Calculated properties

Crystal & Symmetry & Functional & Remark & Result & expt. \\
\hline
olivine-type LiMgPO4 & - & DFT (r2SCAN) & - & calculated band gap 6.48 eV & - \\
VCo3 & P63/mmc & PBE0 & - & net moment 0.52 μB/atom & - \\
hauerite (MnS2) & - & AM05 & - & calculated band gap 0.00 eV & band gap 2.0 eV (approximate value quoted from Zhou et al.) \\
wurtzite CdS & P63mc & r2SCANh & of the electrons alone, at long wavelengths & refractive index 2.26; birefringence 0.0154 & refractive index 2.529 (wurtzite), size of the birefringence 0.014 (single crystal, at 550 nm) \\
Ga2SnGeS6 & Fdd2 & DFT (LDA) & - & energy of formation -0.51 eV/atom & - \\
Si & - & DFT-PBE & of the electrons alone, at long wavelengths & refractive index 3.60; birefringence 0.000 & refractive index 3.42 (infrared) \\
LaPO4 & P21/c & revPBE & - & lattice constant a 6.574 Å; lattice constant b 7.227 Å; lattice constant c 8.399 Å; cell angle β 125.46 degrees & a = 6.839, b = 7.075, c = 6.508 Å (monazite, P21/n setting, powder XRD, on the paper's own axes) \\
orthorhombic CoP & - & DFT (LDA) & - & spin moment of Co 0.00 μB & - \\